UPb3 (Pm-3m): calculated and measured properties

Band gap. Measurements give 0 eV (a metal, no gap). Calculations give 0.00 eV with r2SCAN.